DFT results

strontium zirconium oxide (Pm$\bar{3}$m, No. 221), lattice fixed to that of SrRuO$_3$ / GGA-PBE / B$_0$ 283 GPa; vs measured: unstrained SrZrO3 (Pnma): bulk modulus = 157 GPa (powder, quoted from McKnight et al. and Knight and Bull)
Mg$_3$GeO$_4$ (Cm, No. 8), (010) biaxial strain, ε = -1.5% / rev-vdW-DF2 / energy difference ΔE with respect to the unstrained lattice 3.164 meV per atom / average in-plane stress (σ$_{xx}$ + σ$_{yy}$)/2 (tensile > 0) -2.990 GPa